First-principles data

ytterbium silicide YbSi (space group Cmcm, #63), under uniaxial strain of +0.8% in the [100] direction | r²SCAN | distance from Si to its farthest first-shell neighbor 2.423 Å | mean strain normal to the load axis -0.208 %
indium gallium phosphide InGa2P3 (space group Cm, #8), under uniaxial strain of +1.5% in the [100] direction | DFT-LDA | computed band gap E_g 1.0 eV
LaTiAl2O6 (space group I-42m) | GGA-PBE | computed band gap E_g 0.0 eV
Li2TaNbO6 (space group R3), at 6 GPa | GGA-PBEsol | hole conductivity effective mass (directional harmonic mean) 2.259 mₑ
palladium nickel silicide PdNi3Si4 (space group Pm, #6) | GGA-PBEsol | lattice parameter a 5.244 Å | b-axis length 3.355 Å | cell parameter along the c axis 5.692 Å | ρ_calc 6.547 g cm⁻³ | mean nearest-neighbour (NN) spacing 2.297 Å | conventional unit-cell parameter β 90.27 degrees
Pb3Si3P8 (space group P-6, #174) | PET-OMat-S (machine-learned potential) | minimum optical phonon frequency ω_min at the Γ point (imaginary modes negative) -93.90 cm⁻¹
zirconium nitride ZrN (space group P6_3/mmc, #194) | PET-OMat-S (machine-learned potential) | volume 13 Å^3/atom; vs lab value: ZrN (Fm-3m): volume = 11.99 Å³/atom (diffraction)
SnSiO4 (space group P21/c), +1.2% biaxial strain in the (001) plane | r²SCAN | hole conductivity effective mass (directional harmonic mean) 1.472 mₑ | energy relative to the unstrained structure 3.324 meV atom⁻¹ | average in-plane stress (tensile positive) 4.921 GPa
PbSi2Ge3 (space group Cm, #8), using the SnSi2Ge3 cell parameters | GGA-PBE | DOS within ~0.4 eV of E_F 0.105 states/eV per atom
ordered K0.8Na0.2Cl (space group C2/m, #12), (001) in-plane biaxial strain of +2% | GGA-PBE | hole conductivity effective mass (directional harmonic mean) 1.863 mₑ | energy relative to the unstrained structure 1.441 meV atom⁻¹ | average in-plane stress (tensile positive) 0.643 GPa
LiMn2F7 (space group C2/c) | PBE+U | net magnetization 0.8 μB per atom
scandium silver iron fluoride ScAg2FeF7 (space group Imma, #74) | PBE+U | volume 15 Å^3/atom